ordered Ga0.5Al0.5As (space group P3m1, no. 156) by PBE0@PBE => computed band gap Eg 2.13 eV
MgCdCoO3 (space group P3m1) by MACE-MPA-0 (machine-learned potential) => volume per atom 13.7 Å³ per atom
cubic HfO2 (space group Fm-3m) by GGA-PBEsol => GH 120.7 GPa, isotropic Young's modulus in the Voigt–Reuss–Hill (VRH) scheme 315.4 GPa, C11 596.0 GPa, C12 110.5 GPa, C44 72.47 GPa [experiment: HfO2 (P21/c): shear modulus 109.2 GPa (powder, sonic resonance at room temperature), Young's modulus 283.6 GPa (powder, sonic resonance at room temperature)]
Mg2O3Zn (space group P-6m2, no. 187), +2.4% uniaxial strain along [1-100] by rigid-ion Morse (force field) => strain energy Es 1.196 meV/atom, longitudinal stress in uniaxial tension (+) or compression (−) 1.538 GPa
AuIn (space group P4/mmm, no. 123) by GGA-PBE (remark: without LO-TO splitting) => ω_max(Γ) 83 cm-1
Ge2SiN4 (space group Cc) by GGA-PBE => me* 0.30 m_0
Sn3Si5 (space group P-43m), +2.4% uniaxial strain along [111], other dimensions held by MACE-MPA-0 (machine-learned potential) => lowest optical phonon frequency at Γ (imaginary shown as negative) 80.24 cm-1
HfNb2O8Ti (space group Cmm2, no. 35), +1.5% biaxial strain in the (010) plane by DFT-LDA => computed band gap Eg 0.00 eV
Zr3Ni3Sb4 (space group I-43d), at 7.5 GPa by r²SCAN => volume per atom 17.8 Å³ per atom [experiment: Zr3Ni3Sb4 (I-43d) at ambient pressure: volume 18.60 Å³/atom (295 K, diffraction)]
alpha-Ta2C (space group P-3m1) by PET-MAD-S 1.6 (machine-learned potential) => volume per atom 13.8 Å³ per atom [experiment: volume 13.77 Å³/atom (293 K, diffraction)]
AlMoRu2 (space group Fm-3m, no. 225) by DFT-LDA => bulk modulus K 279 GPa
ZrHfSiO6 (space group P2), +4.5% uniaxial strain along [010] by GGA-PBEsol => me* 0.64 m_0
AlO7ScSi2 (space group C2, no. 5) by GGA-PBEsol => ΔEf -3.11 eV atom⁻¹
ordered Ge0.25Si0.75 (space group P3m1, no. 156), +2.4% biaxial strain in the (0001) plane by PET-OMat-S (machine-learned potential) (remark: without LO-TO splitting) => ω_max(Γ) 457 cm-1 [experiment: Ge0.25Si0.75 (diamond-type random alloy, Fd-3m): highest zone-centre phonon 502 cm⁻¹ (film, 300 K, Raman scattering)]
B4MoTh (space group Cmmm, no. 65) by r²SCAN (remark: without LO-TO splitting) => ω_max(Γ) 868 cm-1
FeSi (space group Fm-3m, no. 225) by DFT-LDA (remark: not the ground state; doubtful) => energy per atom referenced to the P213 structure 807.6 meV/atom